crystal  space group  theory  result  measured
HPO2F2  Cmc2_1, No. 36  rev-vdW-DF2  magnetic moment 0.00 μB per atom  -
chalcopyrite cadmium silicon arsenide  -  DD-RSH-CAM with spin-orbit coupling  calculated bandgap 1.66 eV  band gap = 1.55 eV (chalcopyrite, at Γ)
α-MnS  Fm-3m  DFT (r2SCAN)  density 4.18 g/cm3; decomposition energy ΔEd (compound minus competing phases) 45 meV atom⁻¹; cohesive energy Ec 4.17 eV/atom  density = 4 g/cm³ (green form), cohesive energy = 4.03 eV per atom
AgScF4  I4/mcm, No. 140  DFT (r2SCAN)  ΔHf -3.18 eV/atom  -
CaCuIn2  Cmcm  DFT (r2SCAN)  V/N 22.1 A^3/atom  volume = 22.09 Å³/atom (diffraction)
Ge2H2O3  R-3, No. 148  r²SCAN+D4  V/N 13.8 A^3/atom  -
AlB2-type HfB2  P6/mmm  DFT (r2SCAN)  V/N 9.9 A^3/atom  volume = 9.90 Å³/atom (diffraction)
NaLiY2O4  Pmma, No. 51  DFT (r2SCAN)  density 4.30 g/cm3; cohesive energy Ec 5.87 eV/atom  -